DFT results

According to SCAN+rVV10, kesterite CuLi2PS4 (remark: doubtful) has a mean electron mass of 0.71 m_e. At the PET-MAD-S 1.6 (machine-learned potential) level, mercury difluoride (HgF2) (space group Fm-3m, cubic) shows an energy of formation of -1.63 eV/atom. When HgF2 (Fm-3m) is measured, the formation enthalpy is -100 kcal/mol (298 K). According to r²SCAN, AuSn (space group Cmcm) (remark: doubtful: two programs disagree under PBEsol) has a mean distance to the nearest neighbour of 2.818 Å and a shortest distance from Au to another atom of 2.818 Å. At the BLYP level, PdRb2F6 (space group P-3m1, trigonal) (remark: doubtful) shows a mean electron mass of 5.21 m_e. At the PBEsol level, Sr3PbS4 (space group Pm-3m) shows an energy of formation of -1.79 eV/atom. At the HSE06 level, In2CuAgTe4 (space group I-4, tetragonal) (at 4 GPa) shows a lowest optical phonon at the zone centre (negative if imaginary) of 32.07 cm⁻¹. At the PBEsol level, SrGeN2 (space group I-42d, tetragonal) (remark: without LO-TO splitting) shows a top optical phonon of 759 cm-1. According to HSE06, NiRu2Mo3 (space group P-6m2, hexagonal) has a volume of 13.9 Å³/atom. At the LDA level, BiIn2LiS2 (space group I-4m2, tetragonal) (remark: doubtful: it includes the strain energy of another functional's geometry) shows an energy of formation of -0.56 eV/atom. According to r²SCAN, Mg3CaTe4 (space group Pm-3m, cubic) has a longitudinal speed of sound in a polycrystal of 4.359 km/s, a transverse speed of sound in a polycrystal of 2.579 km/s and an elastic Debye temperature of 279.9 K. According to PBEsol, NiPtRu2 (space group Pmmm, orthorhombic) has a lattice constant a of 2.652 Å, a lattice constant b of 3.765 Å, a lattice constant c of 5.246 Å, a density of 14.45 g/cm³ and a mean distance to the nearest neighbour of 2.525 Å. According to PET-MAD-S 1.6+D3(BJ) (machine-learned potential), SbGaF6 (space group R-3, rhombohedral) has a lowest optical phonon at the zone centre (negative if imaginary) of 117.5 cm⁻¹. According to PBEsol, MgCa7Si4 (space group P-43m, cubic) has an energy of formation of -0.40 eV/atom. At the optB88-vdW level, Sr2GeI6 (space group R-3m) shows a hole mass (harmonic mean over directions) of 1.820 m_e, a shear modulus (Hill average) of 8.23 GPa, a Young's modulus (Hill average) of 21.50 GPa, an elastic constant C11 of 31.60 GPa and an elastic constant C12 of 12.57 GPa. According to PET-OMat-S (machine-learned potential), Sr2MgI6 (space group C2/m) (remark: doubtful: it includes the strain energy of another functional's geometry) has an energy of formation of -1.60 eV/atom. At the evGW0@r2SCAN level, K2SrO2 (space group C2/m, monoclinic) shows a calculated band gap of 1.18 eV. At the HSE12 level, AuPt5 (space group P4/mmm, tetragonal) (+2.4% biaxial strain in the (001) plane, other dimensions held) shows a density of states within about 0.2 eV of the Fermi level of 0.851 states/eV per atom, an energy relative to the unstrained cell of 25.99 meV/atom and a mean in-plane stress, positive in tension of 10.08 GPa. At the r²SCAN level, Ta2Ca3O8 (space group C2/m, monoclinic) (remark: doubtful: two programs disagree under PBEsol) shows a volume of 14.6 Å³/atom. At the evGW0@r2SCAN level, carborundum (SiC) (space group Imm2, orthorhombic) shows a calculated band gap of 1.23 eV. Measurements on SiC (4H polytype, P63mc) find a band gap of 3.26 eV. At the rVV10 level, W3Ti2S4Se6 (space group P3m1, trigonal) shows a calculated band gap of 0.00 eV. According to r²SCAN, TaAgCl6 (space group R-3, rhombohedral) (+1.5% biaxial strain in the (0001) plane) has an energy relative to the unstrained cell of 0.990 meV/atom and a mean in-plane stress, positive in tension of 0.395 GPa. According to PBEsol, Zn3PbTeSe3 (space group Pm, monoclinic) has a lowest optical phonon at the zone centre (negative if imaginary) of 35.56 cm⁻¹, a mean electronic relative permittivity of 9.207 and a long-wavelength refractive index (mean over directions) of 3.034. According to PET-MAD-S 1.6 (machine-learned potential), ordered Zr0.25Ti0.25Hf0.5O2 (space group C222, orthorhombic) has a mean lattice thermal conductivity at 300 K of 6.511 W/(m K) and a mean lattice thermal conductivity at 300 K with a single isotope of each element of 6.531 W/(m K). According to r2SCAN+rVV10, SnPS3 (space group R-3, rhombohedral) has a lattice constant a of 6.586 Å, a lattice constant c of 19.22 Å, a density of 3.393 g/cm³, a mean distance to the nearest neighbour of 2.208 Å, a shortest distance from P to its first shell of neighbours of 2.034 Å and a longest distance from P to its first shell of neighbours of 2.210 Å. Experimentally, SnPS3 (Pc) has a density of 3.54 g/cm³ (298 K). According to r2SCAN+D3(BJ), NiPdTe4 (space group P2/m, monoclinic) (+6.75% shear strain between [001] and [010]) (remark: without LO-TO splitting) has a top optical phonon of 215 cm-1. According to PET-OMat-S (machine-learned potential), theta-dinickel silicide has a lowest optical phonon at the zone centre (negative if imaginary) of 107.8 cm⁻¹. According to BEEF-vdW, SnTiZrS6 (space group Cm, monoclinic) has a calculated band gap of 0.81 eV. At the MACE-MPA-0 (machine-learned potential) level, TlY2CsS4 (space group P-6m2, hexagonal) shows a lowest optical phonon at the zone centre (negative if imaginary) of 36.87 cm⁻¹. According to PBEsol, ScRbC2S4O2 (space group P-1, triclinic) has an energy of formation of -1.03 eV/atom. At the PBEsol level, Hg3Se2Te (space group P3m1) shows a volume of 30.8 Å³/atom. According to optB88-vdW, CuAg4 (space group I4/mmm, tetragonal) has a density of states within about 0.2 eV of the Fermi level of 0.276 states/eV per atom. At the PBEsol level, ordered In0.75Al0.25Sb0.25As0.75 (space group R3m, rhombohedral) shows a bulk modulus of 55 GPa.